At the PET-OMAD-S (machine-learned potential) level, hexagonal YSc(11-20) surface in P-6m2, hexagonal (film thickness 3.4 Å) shows a specific surface energy of 1.18 J m-2. At the GGA-PBEsol level, a neutral oxygen monovacancy (VO) in cubic MgO (magnesia) in Fm-3m, cubic (supercell size: 32 atoms, chemical potential limit: Mg-rich) shows a formation energy of 1.25 eV. At the r²SCAN level, monoclinic Ge<sub>2</sub>Sc<sub>2</sub>SeTe<sub>4</sub>(010) surface in Cm, monoclinic (film thickness 11.5 Å) shows an ionization energy of 5.12 eV. According to GGA-PBE, a neutral interstitial oxygen atom (O<sub>i</sub>) in trigonal CSi<sub>2</sub> in P3m1, trigonal (24-site supercell) (remark: doubtful: the cells may differ in a second way, such as a distortion that only some of them made, so their differences needn't come from the stated change) has a density of states N(E) averaged over approximately E<sub>F</sub> ± 0.4 eV of 0.157 states/eV per atom. At the EAM (force field) level, monoclinic Al<sub>2</sub>Cu(001) surface in P2/m, monoclinic (film thickness 13.2 Å) shows a specific surface energy of 1.26 J m-2. According to SevenNet-0+D3(BJ) (machine-learned potential), trigonal ScCuS<sub>2</sub>(11-20) surface in P3m1, trigonal (film thickness 7.5 Å) has a specific surface energy of 0.99 J m-2. According to DFT-LDA, L12 Fe<sub>3</sub>Ni in Pm-3m, cubic has a magnetization M of 1.33 μB/atom. According to PBEsol+D3(BJ), a neutral Al vacancy (site 4 of 4) in GaAl4P4As in Cm (30-atom cell) (remark: doubtful: the moment doesn't fit the electron count, so bands are partly filled on this k-mesh) has a total spin magnetic moment of the cell of 1.42 μB and a maximum atom-resolved spin moment of 0.176 μB. According to DFT-LDA, trigonal Ni<sub>2</sub>In<sub>3</sub>(0001) surface in P-3m1, trigonal (film thickness 10.5 Å) has an average nearest-neighbor distance of 2.592 Å, a film thickness t from the outermost nuclear positions of 8.834 Å and a minimum interatomic distance of 2.574 Å. According to GGA-PBEsol, the (010) surface of Zr2CSi in Pmc21 (15.1 Å film) has a specific surface energy of 2.23 J m-2. According to GGA-PBEsol, hexagonal InFeO<sub>3</sub> in P6<sub>3</sub>/mmc, hexagonal has a cell length a of 3.306 Å and a cell parameter along the c axis of 11.81 Å. When InFeO3 (P63/mmc) is measured, a = 3.326, c = 12.191 Å (298 K, synchrotron X-ray powder diffraction). According to PBEsol+D3, a silicon dopant on a gallium site (SiGa) in tetragonal In<sub>2</sub>GaAlSb<sub>4</sub> in P-4m2, tetragonal (sublattice concentration 1/4) (remark: doubtful: it includes the strain energy of another functional's geometry) has a substitution energy of 1.13 eV.